Calculated properties

1. B-Nb2O5 (C2/c): r2SCAN atomic volume 12.1 Å³/atom [observed: volume = 11.91 Å³/atom (diffraction)]